Compound, Space group, Method, Remark, ΔHf [eV/atom], observed
rhombohedral perovskite potassium niobate, -, DFT-LDA, -, -2.9, "KNbO3 (orthorhombic perovskite, Amm2): formation enthalpy -1336 kJ/mol (powder, 298 K, oxide melt solution calorimetry with thermochemical cycle)"
VFe2ScN, P4/mmm, PET-OMat-S (machine-learned potential), -, -0.3, -
NaAsTi2O6, C2/m, DFT (PBEsol), -, -2.3, -
LaPdSi, P6_3/mmc, r2SCAN meta-GGA, -, -1.0, -
BaRu2AsP, I4mm, DFT (PBEsol), -, -0.8, -
ordered Hg0.8Mg0.2S, R3m, TM, doubtful: it includes the strain energy of another functional's geometry, -0.4, -
V2GaN, R-3m, DFT (PBEsol), -, -0.8, -
Sr2TiO4 (strontium orthotitanate), Pbam, DFT (PBEsol), -, -3.0, Sr2TiO4 (I4/mmm): formation enthalpy -2287.4 kJ/mol (298 K)
cubic Laves phase LaPt2, -, DFT (PBEsol), -, -1.1, -
SrRuRhAs2, I-4m2, r2SCAN meta-GGA, -, -0.9, -
CoIn2SnBi, P3m1, HSE06 hybrid DFT, -, 0.3, -
VFe3, Pm-3m, RPA@PBEsol, doubtful: it includes the strain energy of another functional's geometry, 0.0, -
CdZn5O6, C222, BEEF-vdW, doubtful: it includes the strain energy of another functional's geometry, -1.4, -
BaSrSeTe, R3m, SCAN+rVV10, -, -2.2, -
NaMgSb, P4/nmm, DFT-LDA, -, -0.5, -
Pd5Al3, Cmmm, DFT (PBEsol), -, -0.9, -